DFT results

DFT-PBEsol gives Al3B5N8 in Pmm2 a computed smallest direct gap of 3.381 eV.
EAM (force field) predicts that B11 TiCu (uniaxially strained by +1.5% along [110]) has a volume of 15 Å³/atom. Experimentally, unstrained TiCu (P4/nmm) has a volume of 14.22 Å³/atom (diffraction).
revPBE gives Ca2AlTaO6 in P4/mmm a volume of 12 Å³/atom.
DFT-PBEsol predicts that Pb2ZrGeO6 in Amm2 (under biaxial strain of -1.2% in the (100) plane) has an energy relative to the unstrained cell of 1.871 meV/atom and a mean in-plane stress, positive in tension of -1.630 GPa.
LAK gives Sr2ZrSnO6 in P4/mcc (remark: doubtful) a hole mass (harmonic mean over directions) of 2.082 m_e.
DFT-PBEsol predicts that KZnLaH6 in P3m1 has a lowest optical phonon at the zone centre (negative if imaginary) of 116.8 cm⁻¹.
MS2 predicts that t-ZrO2 has an energy of formation of -3.6 eV/atom. In the lab, ZrO2 (phase not stated) shows a formation enthalpy of -1100.6 kJ/mol (298 K).
DFT-PBEsol predicts that a nanosheet of WMoSe4 has a mean distance to the nearest neighbour of 2.529 Å, a height between the outermost atoms of 3.745 Å, a lattice constant a of 3.242 Å, a lattice constant b of 5.885 Å and a mean distance from the Se site to its 3 nearest neighbours of 2.554 Å.